Ba$_{8}$RuSi (P4/nmm); DFT-r2SCAN; V/N 56 A^3/atom
Rb$_{2}$CdO$_{2}$ (Pbcn); DFT-r2SCAN; ΔH$_{f}$ -1.2 eV/atom
RbFe$_{2}$Te$_{3}$ (Cmcm); DFT-PBE; V/N 32 A^3/atom
RbLiBeF4 (P63); DFT-HSE06; calculated smallest direct band-gap energy E$_{g}$,dir 9.24 eV
spinel cadmium indate, spin-unpolarized; DFT-r2SCAN; V/N 14 A^3/atom; vs measured: CdIn2O4 (Fd-3m): volume 13.75 Å³/atom (diffraction)
KNaMoO$_{4}$ (P1); DFT-r2SCAN; ΔH$_{f}$ -2.2 eV/atom
Tl$_{4}$TbTe$_{5}$ (R$\bar{3}$m); DFT-r2SCAN; V/N 34 A^3/atom
hafnium disulfide (P$\bar{3}$m1); DFT-r2SCAN; magnetic moment 0.0 μ_B/atom
MnFe$_{2}$TcO$_{6}$ (Pc); r2SCAN+U; magnetic moment 0.0 μ_B/atom
NaMnTe$_{2}$ (P$\bar{3}$m1); DFT-r2SCAN; ΔH$_{f}$ -0.7 eV/atom
VRe$_{5}$B$_{3}$ (C222); DFT-r2SCAN; ΔH$_{f}$ -0.4 eV/atom
KTlCl$_{2}$ (P4/mmm); r2SCAN+rVV10; V/N 27 A^3/atom
Rb$_{4}$BaAs$_{2}$ (Pnma); r2SCAN+rVV10; magnetic moment 0.0 μ_B/atom
KMo2S4 (P-1); r2SCAN+rVV10; calculated smallest direct band-gap energy E$_{g}$,dir 0.59 eV
Cu$_{2}$SnTe$_{3}$ (Cc); r2SCAN+rVV10; V/N 28 A^3/atom
SrMgFeH$_{5}$ (I4/mmm); DFT-r2SCAN; V/N 10 A^3/atom
UGeAs (I4/mmm); DFT-r2SCAN; maximum local magnetic moment 1.83 Bohr magnetons; net magnetization 0.00 T; spin polarization ratio at the Fermi energy (absolute value) 0.0 %; energy change from FM to the most stable non-FM ordering -67.6 meV per magnetic atom
GeNBr (P2$_{1}$); r2SCAN+rVV10; ΔH$_{f}$ -0.4 eV/atom
AuI$_{2}$ (P2$_{1}$/c); r2SCAN+rVV10; ΔH$_{f}$ 0.0 eV/atom
Ba$_{2}$Sb$_{3}$ (Fmmm); DFT-PBE; magnetic moment 0.0 μ_B/atom
CsTaI$_{6}$ (R$\bar{3}$); DFT-HSE06; calculated smallest direct band-gap energy E$_{g}$,dir 1.81 eV; calculated SOC-corrected band gap 1.25 eV
Ni$_{6}$GaP$_{2}$ (P$\bar{6}$2m); DFT-r2SCAN; mass density 7.97 g/cc; cohesive energy 4.59 eV/atom; DOS at E$_{F}$ 0.226 per eV per atom
HfNiBe (P4/nmm); DFT-r2SCAN; magnetic moment 0.0 μ_B/atom
Sn$_{8}$Si$_{17}$O$_{32}$S$_{18}$ (P$\bar{3}$m1); r2SCAN+rVV10; V/N 18 A^3/atom
In(OH)F$_{2}$ (Cc); r2SCAN+rVV10; ΔH$_{f}$ -2.2 eV/atom
Mn$_{5}$As$_{4}$ (P6$_{3}$/mcm); DFT-r2SCAN; magnetic moment 0.4 μ_B/atom
Rb$_{2}$Mn$_{2}$CrS$_{4}$ (Ibam); DFT-r2SCAN; mass density 3.49 g/cc; signed distance to the hull of all other phases (positive above) 31 meV per atom; cohesive energy 3.79 eV/atom
Ba$_{2}$PbBiO$_{6}$ (R$\bar{3}$); DFT-r2SCAN; mass density 8.07 g/cc; cohesive energy 4.58 eV/atom; DOS at E$_{F}$ 0.089 per eV per atom
LuTiSn (I4/mmm); DFT-r2SCAN; maximum local magnetic moment 1.14 Bohr magnetons; net magnetization 0.30 T; spin polarization ratio at the Fermi energy (absolute value) 54 %; energy change from FM to the most stable non-FM ordering 42 meV per magnetic atom
TlCoF$_{4}$ (P4/nmm); r2SCAN+U; V/N 16 A^3/atom
Mn$_{2}$Ru (Pnma); DFT-r2SCAN; maximum local magnetic moment 3.65 Bohr magnetons; net magnetization 0.00 T; spin polarization ratio at the Fermi energy (absolute value) 0.0 %; energy change from FM to the most stable non-FM ordering -323 meV per magnetic atom
cesium hydride (P6$_{3}$/mmc); DFT-HSE06; calculated smallest direct band-gap energy E$_{g}$,dir 3.99 eV; vs measured: CsH (Fm-3m): band gap 4.4 eV (at zero pressure)